Simulation summary

(100) orthorhombic Li$_{2}$Mg surface (Cmcm, orthorhombic), film thickness 7.3 Å; DFT-PBE; E$_{vac}$ − E$_{F}$ 3.33 eV
(010) orthorhombic Ni$_{2}$GeSi surface (Pmc2$_{1}$, orthorhombic), film thickness 11.5 Å; DFT-PBE; E$_{vac}$ − E$_{F}$ 4.37 eV
(010) orthorhombic Fe$_{3}$Co surface (Cmmm, orthorhombic), film thickness 6.0 Å; DFT-PBE; E$_{vac}$ − E$_{F}$ 4.83 eV
(010) monoclinic PtPdSe$_{2}$S$_{2}$ surface (P2$_{1}$/c, monoclinic), film thickness 8.3 Å; DFT (LDA); E$_{vac}$ − E$_{F}$ 5.45 eV
monoclinic CaSb$_{2}$ (calcium diantimonide) (P2$_{1}$/m, monoclinic), (010) facet, film thickness 10.7 Å; DFT-PBEsol; E$_{vac}$ − E$_{F}$ 4.05 eV
(100) tetragonal NaMnSb surface (P4/nmm, tetragonal), film thickness 8.7 Å; DFT-PBEsol (remark: not the ground state); E$_{vac}$ − E$_{F}$ 3.38 eV
(110) cubic ZrPdSn surface (F$\bar{4}$3m, cubic), film thickness 11.2 Å; vdW-DF-cx; E$_{vac}$ − E$_{F}$ 4.22 eV
(100) monoclinic Ni$_{2}$Cu$_{5}$ surface (C2/m, monoclinic), film thickness 11.9 Å; DFT-PBE; E$_{vac}$ − E$_{F}$ 4.56 eV
TaS$_{2}$ (tantalum disulfide), atomically thin sheet; RPBE; E$_{vac}$ − E$_{F}$ 4.92 eV
(100) orthorhombic nickel monosilicide surface (Pnma, orthorhombic), film thickness 12.7 Å; DFT (LDA); E$_{vac}$ − E$_{F}$ 4.92 eV; vs experimental value: NiSi (Pnma): work function = 4.84 eV (approximate value)
(110) CsCl-type LiPb surface, film thickness 7.4 Å; revPBE; E$_{vac}$ − E$_{F}$ 3.86 eV
(001) pyrite-type copper disulfide surface, film thickness 5.7 Å; DFT (LDA); E$_{vac}$ − E$_{F}$ 5.52 eV
orthorhombic BaZrTe$_{6}$ (Amm2, orthorhombic), atomically thin sheet, 1 layer thick; vdW-DF-C09 (remark: doubtful); E$_{vac}$ − E$_{F}$ 4.61 eV
(100) tetragonal SrAl$_{4}$ surface (I4/mmm, tetragonal), film thickness 4.4 Å; DFT-PBE; E$_{vac}$ − E$_{F}$ 3.29 eV; vs experimental value: SrAl4 (body-centred tetragonal, I4/mmm): work function = 3.05 eV (film, (001) face, UPS secondary electron cutoff)
(0001) ε-iron surface, film thickness 9.5 Å; DFT-PBE (remark: doubtful); E$_{vac}$ − E$_{F}$ 5.13 eV; vs experimental value: Fe (α, Im-3m): work function = 4.5 eV (polycrystal, Richardson value with fitted prefactor, thermionic emission)
(101) tetragonal BaCu$_{2}$As$_{2}$ surface (I4/mmm, tetragonal), film thickness 11.8 Å; MS2; E$_{vac}$ − E$_{F}$ 4.40 eV